DFT results

ZrWSi (Ima2) | GAM | atomic volume 16.1 Å³ per atom
SrGaAlTe4 (P4/nbm) | DD-r²SCANH+SOC | calculated energy band gap 1.76 eV
ScSbSe (P4/nmm) | r2SCAN | near-Fermi-level density of states (DOS, window half-width ≈ 0.2 eV) 0.408 states/eV per atom
CsRb2ReO4 (I-4), +2.4% biaxial strain in the (001) plane | PBEsol | lowest Γ-point phonon frequency excluding acoustic modes (imaginary reported as negative) 56.04 cm^-1 | direction-averaged optical dielectric constant 3.301 | zero-frequency electronic refractive index (directional average) 1.817 | ne − no -0.049
AgFe2IO6 (R3) | r2SCAN | calculated energy band gap 1.75 eV
Al2Sn2SeS3 (Fmm2) | revTPSS | near-Fermi-level density of states (DOS, window half-width ≈ 0.4 eV) 0.283 states/eV per atom
TiSi2C3 (P3m1), +1% biaxial strain parallel to (10-10) | PBEsol (remark: without LO-TO splitting) | highest optical phonon frequency at Γ 797 cm^-1
Ag3AuSn2 (P-3m1) | LDA | E_form 0.05 eV/atom
AgAlTe2 (I-42d), at 2 GPa | MN12-SX | calculated direct band gap 2.301 eV [measured: AgAlTe2 (I-42d) at ambient pressure: band gap 2.3 eV]
AlSe2 (C2/m) | r²SCAN+rVV10 | atomic volume 22.4 Å³ per atom
CaSiGeO5 (C2/c) | TM (remark: doubtful: it includes the strain energy of another functional's geometry) | E_form -2.64 eV/atom
Ba2CaTa2O8 (R-3m) | MS-B86bl (remark: doubtful: the cell and its end members may not have kept one structure) | mixing energy relative to Ba3Ta2O8 and Ca3Ta2O8 in the R-3m structure 41.67 meV per atom